First-principles data

Calculations on 3R-MoS2 (R3m) (+1.5% biaxial strain in the (0001) plane) with DFT (LDA) yield a ΔE vs. the undeformed cell of 6.418 meV atom⁻¹ and a direction-averaged in-plane stress σ$_{ip}$ (positive for tension) of 4.239 GPa.
Calculations on Ti$_2$CAl (R$\bar{3}$m) (2 GPa) with DFT (PBEsol) yield an electronic density of states near the Fermi level (within about 0.2 eV) of 0.369 states/eV per atom and an average Fermi velocity of 3.785 10⁵ m/s.
With rev-vdW-DF2, we obtain for Zn2Ge3Sn3O8 (P4mm) (on the lattice of Zn2Cd3Sn3O8) a mean nearest-neighbour (NN) spacing of 2.155 Å and an average distance from the Ge site to its 4 nearest neighbors of 2.193 Å.
Calculations on SnSi4Ge5 (Cm) (+0.75% uniaxial strain along [010]) with GFN1-xTB (tight binding) yield a cell volume per atom of 24.0 Å3/atom.
With GFN1-xTB (tight binding), we obtain for ReMo$_3$S$_8$ (P$\bar{6}$m2) (remark: doubtful: it relaxed to a cell whose proportions differ from the given one's by over 8%) a cell volume per atom of 17.8 Å3/atom.
Calculations on Cr$_2$SbTe$_2$ (P6$_3$/mmc) with DFT (LDA) yield a magnetic moment per atom of 1.09 μB per atom.
Calculations on LuYO3 (P3m1) (+2% biaxial strain in the (0001) plane, other dimensions held) with PET-OMat-S (machine-learned potential) yield a ΔE vs. the undeformed cell of 12.43 meV atom⁻¹ and a direction-averaged in-plane stress σ$_{ip}$ (positive for tension) of 7.234 GPa.
With DFT (r2SCAN), we obtain for W4Se3Te5 (Pm) (+1% biaxial strain in the (001) plane) an electronic density of states near the Fermi level (within about 0.4 eV) of 0.226 states/eV per atom.
With DFT (PBE), we obtain for TiBi$_2$S$_6$ (Fdd2) (biaxially strained by -1.5% in the (001) plane) a longest Bi–neighbour distance in the first coordination sphere of 2.720 Å and an ε$_{zz}$ (z normal to the (001) plane) of 0.567 %.
Calculations on Sr$_2$ZrSnO$_6$ (P4/m) with HSE06@PBE yield a calculated VBM–CBM gap of 5.18 eV.
With rev-vdW-DF2, we obtain for PdSeS (Pca21) (+1% biaxial strain in the (001) plane) (remark: doubtful) an electronic density of states near the Fermi level (within about 0.4 eV) of 0.250 states/eV per atom.
Calculations on TiRu$_2$Al (P4/mmm) (+3% [001] uniaxial strain) with DFT (PBEsol) yield a cell volume per atom of 13.9 Å3/atom.
With SevenNet-l3i5 (machine-learned potential), we obtain for BaMg$_4$Si$_3$ (P4/mmm) a ΔE$_f$ of -0.26 eV atom⁻¹.
Calculations on CdZnSi (P$\bar{6}$m2) (8 GPa) with PET-OMat-S (machine-learned potential) (remark: doubtful: it relaxed to a cell whose proportions differ from the given one's by over 8%) yield a cell volume per atom of 17.2 Å3/atom.
Calculations on Sc$_2$ZnO$_4$ (R3m) with SevenNet-l3i5 (machine-learned potential) yield a ΔE$_f$ of -2.85 eV atom⁻¹.
With DFT (PBEsol), we obtain for RuPtNi$_2$Ge$_4$ (Pm) (biaxially strained by +2.4% in the (001) plane) a cell volume per atom of 14.7 Å3/atom.
Calculations on InGaAl2N4 (Pm) (-2.4% biaxial strain in the (010) plane) with HSE06@PBE yield a calculated VBM–CBM gap of 3.17 eV.
With SevenNet-l3i5+D3(BJ) (machine-learned potential), we obtain for SbVBr$_8$ (P2) (biaxially strained by -3% in the (010) plane) a ΔE vs. the undeformed cell of 3.375 meV atom⁻¹ and a direction-averaged in-plane stress σ$_{ip}$ (positive for tension) of -0.617 GPa.
With PET-OMAD-S (machine-learned potential), we obtain for In2Sn (Fm-3m) (on the lattice of Mg2Sn) a lowest q = 0 optical phonon frequency ν$_{opt}$ (minus sign if imaginary) of 113.8 cm-1.
Calculations on InAlN$_2$ (Pna2$_1$) with DFT (PBEsol) yield an energy relative to the P3m1 phase of -104.6 meV atom⁻¹.
Calculations on LaRu4P12 (Im-3) with rSCAN (remark: doubtful: it includes the strain energy of another functional's geometry) yield a ΔE$_f$ of -0.76 eV atom⁻¹.
With DFT (r2SCAN), we obtain for SbGe$_2$BiSe$_5$ (P3m1) an electronic density of states near the Fermi level (within about 0.2 eV) of 0.095 states/eV per atom.
With DFT (PBEsol), we obtain for Ti$_4$Ru$_5$Ni (P4/mmm) (biaxially strained by -0.5% in the (110) plane) an a-axis length of 3.052 Å, a c-axis lattice parameter of 14.67 Å, a calculated density of 9.183 g/cm^3, a mean nearest-neighbour (NN) spacing of 2.581 Å, a min. Ru–1NN distance of 2.533 Å and a longest Ru–neighbour distance in the first coordination sphere of 3.052 Å.
With DFT (PBEsol), we obtain for CsSbP$_2$O$_8$ (P$\bar{3}$) (-1.6% [0001] uniaxial strain) an a-axis length of 4.867 Å, a c-axis lattice parameter of 9.061 Å, a calculated density of 3.973 g/cm^3, a mean nearest-neighbour (NN) spacing of 1.704 Å, a min. Cs–1NN distance of 3.095 Å and a longest Cs–neighbour distance in the first coordination sphere of 3.095 Å. Experimentally, unstrained CsSbP2O8 (P-3) has a = 4.825, c = 9.226 Å (293 K, diffraction).
With DFT (PBEsol), we obtain for MgCdSnGeO$_6$ (R3) (-1% [1$\bar{1}$00] uniaxial strain) an a-axis length of 5.217 Å, a c-axis lattice parameter of 13.82 Å, a calculated density of 6.441 g/cm^3, a mean nearest-neighbour (NN) spacing of 1.967 Å, a min. Cd–1NN distance of 2.159 Å and a longest Cd–neighbour distance in the first coordination sphere of 2.166 Å.
Calculations on WMo3S6Se2 (Cm) with PET-OMat-S+D3(BJ) (machine-learned potential) (remark: without LO-TO splitting) yield a maximum zone-center phonon frequency (no LO-TO splitting) of 447 cm-1.
Calculations on Ti$_2$Si$_3$C$_5$ (P3m1) with PET-OMat-S (machine-learned potential) (remark: without LO-TO splitting) yield a maximum zone-center phonon frequency (no LO-TO splitting) of 820 cm-1.
With DFT (PBE), we obtain for B2CS (P3m1) (remark: doubtful: it includes the strain energy of another functional's geometry) a ΔE$_f$ of -0.03 eV atom⁻¹.
Calculations on WTi$_2$VO$_8$ (Cmm2) with DFT (LDA) (remark: doubtful) yield a ΔE$_f$ of -3.16 eV atom⁻¹.
Calculations on BaMg$_4$La (F$\bar{4}$3m) with PET-MAD-S 1.6 (machine-learned potential) (remark: without LO-TO splitting) yield a maximum zone-center phonon frequency (no LO-TO splitting) of 251 cm-1.
With DFT (PBE), we obtain for Zr$_3$GeO$_8$ (Immm) (+2% [010] uniaxial strain) a longest Zr–neighbour distance in the first coordination sphere of 2.166 Å and an average transverse strain of -0.214 %.
Calculations on Cr$_3$GaN (Pm$\bar{3}$m) (in the Co$_3$GaN lattice) with DFT (PBEsol) yield a lowest q = 0 optical phonon frequency ν$_{opt}$ (minus sign if imaginary) of 124.6 cm-1.